Q: What does r2SCAN+D3(BJ) give for Ga3Al4Sb7 (R3m)?
A: The volume per atom is 28.8 Å^3/atom.

Task: estimate the TM result for ordered Ta0.5Nb0.5 (Fd-3m).
Answer: volume per atom 17.9 Å^3/atom

Task: estimate the DFT (r2SCAN) result for BaO8PbTi3 (Cm).
Answer: volume per atom 14.4 Å^3/atom

Task: estimate the PET-MAD-S 1.6 (machine-learned potential) result for F3FrK2 (P-3m1) (under uniaxial strain of -1.2% in the [0001] direction).
Answer: volume per atom 22.4 Å^3/atom

Q: What does DFT (r2SCAN) give for TaZrSi (Fmmm)?
A: The volume per atom is 17.4 Å^3/atom.

Task: estimate the HSE06+D3(BJ) result for Se4Sn2Te2Ti (C2/m).
Answer: volume per atom 24.9 Å^3/atom

Q: What does OFR2 give for Au6CaLi2Mg3 (Cmmm)?
A: The volume per atom is 17.6 Å^3/atom.

Q: What does PET-MAD-S 1.6 (machine-learned potential) give for CdMg2Pd3Zn2 (Immm)?
A: The volume per atom is 15.7 Å^3/atom.

Q: What does hybrid DFT (HSE06) give for Cu2IrRh (P4mm)?
A: The volume per atom is 13.0 Å^3/atom.

In experiments on AgNiO2 (R-3m), the volume is 11.45 Å³/atom (diffraction).
Q: What does SevenNet-l3i5 (machine-learned potential) give for AgNiO2 (C2/m) (remark: doubtful: it relaxed to a cell whose proportions differ from the given one's by over 8%)?
A: The volume per atom is 11.2 Å^3/atom.

Measurements on unstrained SiC (27-layer polytype, R3m) find a volume of 10.34 Å³/atom (diffraction).
Task: estimate the PET-MAD-S 1.6 (machine-learned potential) result for 4H-SiC (P63mc) (+1% biaxial strain in the (10-10) plane).
Answer: volume per atom 10.5 Å^3/atom

Task: estimate the PET-MAD-S 1.6 (machine-learned potential) result for ordered CsLaS0.5Se1.5 (P3m1) ((0001) biaxial strain, ε = +0.75%).
Answer: volume per atom 35.4 Å^3/atom

Q: What does PET-MAD-S 1.6 (machine-learned potential) give for Cl6SnZr (R-3)?
A: The volume per atom is 28.0 Å^3/atom.

Task: estimate the DFT-PBEsol result for BaMg2O3 (Immm) (P = 2 GPa).
Answer: volume per atom 12.9 Å^3/atom

Measurements on CuO2Sc (R-3m) find a volume of 12.75 Å³/atom (diffraction).
Task: estimate the N12 result for delafossite CuO2Sc (R-3m).
Answer: volume per atom 12.5 Å^3/atom

Task: estimate the DFT (r2SCAN) result for Co3Mn (Pm-3m).
Answer: volume per atom 11.7 Å^3/atom

Task: estimate the MACE-MPA-0 (machine-learned potential) result for Au2Pd3Zr (Cmmm) ((001) biaxial strain, ε = -2%).
Answer: volume per atom 16.7 Å^3/atom

Task: estimate the DFT-PBEsol result for CaBiS2Br (C2/m).
Answer: volume per atom 26.5 Å^3/atom

Q: What does DFT (r2SCAN) give for CuSScSe (C2/m)?
A: The volume per atom is 19.6 Å^3/atom.

In the lab, GeTe (Fm-3m) at ambient pressure shows a volume of 27.16 Å³/atom (diffraction).
Q: What does TPSS give for alpha-GeTe (P = 1.5 GPa)?
A: The volume per atom is 25.7 Å^3/atom.

Q: What does MS1 give for B20 AlPd?
A: The volume per atom is 14.3 Å^3/atom.

Q: What does DFT-PBEsol give for ZrVN2 (Pmma)?
A: The volume per atom is 10.2 Å^3/atom.

When F3Sc (Pm-3m) is measured, the volume is 16.15 Å³/atom (300 K, diffraction).
Task: estimate the PET-MAD-S 1.6 (machine-learned potential) result for F3Sc (P-3m1).
Answer: volume per atom 12.0 Å^3/atom

Q: What does EAM (force field) give for CuTiW (P4/nmm)?
A: The volume per atom is 15.4 Å^3/atom.

Task: estimate the DFT (r2SCAN) result for ordered Cd0.75Zn0.25Te (Cm).
Answer: volume per atom 33.5 Å^3/atom

Q: What does DFT (r2SCAN) give for ordered Cd0.6Hg0.4S (R3m) (under uniaxial strain of -3% in the [0001] direction)?
A: The volume per atom is 25.4 Å^3/atom.

Task: estimate the DFT (r2SCAN) result for GeSi2 (P3m1).
Answer: volume per atom 20.9 Å^3/atom

Task: estimate the r2SCAN+SOC result for TaNbGe2Si2 (Amm2).
Answer: volume per atom 15.4 Å^3/atom

Q: What does DFT-PBEsol give for D022 TiAl3 (I4/mmm)?
A: The volume per atom is 15.6 Å^3/atom.

Task: estimate the DFT (r2SCAN) result for La4NiIn3 (Pmm2).
Answer: volume per atom 30.4 Å^3/atom

Q: What does MACE-MPA-0 (machine-learned potential) give for GdCoSi3 (Fmm2)?
A: The volume per atom is 16.0 Å^3/atom.

Q: What does DFT-PBEsol give for Ca2MgO4V (Cmmm) (remark: not the ground state)?
A: The volume per atom is 11.6 Å^3/atom.